GGA-PBEsol run on CuSn2GaO4 (space group C2/m), +2% uniaxial strain along [001] (remark: without LO-TO splitting) finished: ω_max(Γ) = 632 cm⁻¹
r2SCAN meta-GGA run on TiCoCuGa (space group F-43m), at 4 GPa (remark: without LO-TO splitting) finished: ω_max(Γ) = 277 cm⁻¹
GGA-PBEsol run on TlGa4AlP6 (space group P3m1, no. 156) (remark: without LO-TO splitting) finished: ω_max(Γ) = 451 cm⁻¹
r2SCAN meta-GGA run on CaSc2TiO6 (space group R-3, no. 148), fixed CaSc2HfO6 cell (remark: without LO-TO splitting) finished: ω_max(Γ) = 603 cm⁻¹
GGA-PBEsol run on Ti3C (space group Immm) (remark: without LO-TO splitting) finished: ω_max(Γ) = 693 cm⁻¹
HSE06 hybrid DFT run on HfZr2 (space group P6/mmm, no. 191), under biaxial strain of -1% in the (0001) plane (remark: without LO-TO splitting) finished: ω_max(Γ) = 157 cm⁻¹
r2SCAN meta-GGA run on Ba2STe (space group P4/mmm) (remark: without LO-TO splitting) finished: ω_max(Γ) = 134 cm⁻¹
HSE06+D3(BJ) run on AuGaSe2 (space group P1, no. 1), fixed AuGaTe2 cell (remark: without LO-TO splitting) finished: ω_max(Γ) = 278 cm⁻¹
rVV10 run on C3IN (space group P21/m, no. 11), at 3 GPa (remark: without LO-TO splitting) finished: ω_max(Γ) = 2239 cm⁻¹
PET-OMat-S (machine-learned potential) run on Hf2NiAg (space group Fm-3m, no. 225) (remark: without LO-TO splitting) finished: ω_max(Γ) = 133 cm⁻¹
r2SCAN meta-GGA run on ordered PbS0.6Se0.4 (space group R-3m, no. 166) (remark: without LO-TO splitting) finished: ω_max(Γ) = 230 cm⁻¹
r2SCAN meta-GGA run on Hg3ZnSTe3 (space group R3m) (remark: without LO-TO splitting) finished: ω_max(Γ) = 268 cm⁻¹
r2SCAN meta-GGA run on AgCuMgSnTe4 (space group I-4, no. 82), +2% [001] uniaxial strain, lateral dimensions fixed (remark: without LO-TO splitting) finished: ω_max(Γ) = 248 cm⁻¹
MACE-MPA-0 (machine-learned potential) run on rutile SnO2 (space group P42/mnm), -2% uniaxial strain along [001] (remark: without LO-TO splitting) finished: ω_max(Γ) = 710 cm⁻¹; vs measured: unstrained SnO2 (rutile, P42/mnm): highest zone-centre phonon 779.2 cm⁻¹ (powder, Raman)
GGA-PBEsol run on In4As3Bi (space group P-43m, no. 215) (remark: without LO-TO splitting) finished: ω_max(Γ) = 197 cm⁻¹
HSE06 hybrid DFT run on ordered K1.5Li0.5O (space group Ibam, no. 72) (remark: without LO-TO splitting) finished: ω_max(Γ) = 612 cm⁻¹
r2SCAN meta-GGA run on Hf3Ni2Cu (space group P4/mmm, no. 123) (remark: without LO-TO splitting) finished: ω_max(Γ) = 160 cm⁻¹
GGA-PBEsol run on rock-salt BaSe (space group Fm-3m) (remark: without LO-TO splitting) finished: ω_max(Γ) = 108 cm⁻¹; vs measured: highest zone-centre phonon 100 cm⁻¹ (infrared reflection TO mode)
PET-MAD-S 1.6 (machine-learned potential) run on W3SiGe5 (space group C2) (remark: without LO-TO splitting) finished: ω_max(Γ) = 354 cm⁻¹
r2SCAN meta-GGA run on W3Si4 (space group I4/mmm, no. 139), +2.25% shear deformation between [110] and [001] (remark: without LO-TO splitting) finished: ω_max(Γ) = 444 cm⁻¹
MACE-MPA-0 (machine-learned potential) run on Pt7Ni (space group Fm-3m, no. 225) (remark: without LO-TO splitting) finished: ω_max(Γ) = 198 cm⁻¹
r2SCAN meta-GGA run on LaLuV2O8 (space group I-4m2, no. 119), under biaxial strain of +0.5% in the (001) plane (remark: without LO-TO splitting) finished: ω_max(Γ) = 909 cm⁻¹
r2SCAN meta-GGA run on CsLiHfF6 (space group P312, no. 149) (remark: without LO-TO splitting) finished: ω_max(Γ) = 588 cm⁻¹
GGA-PBEsol run on Hf2TlN (space group P63/mmc) (remark: without LO-TO splitting) finished: ω_max(Γ) = 542 cm⁻¹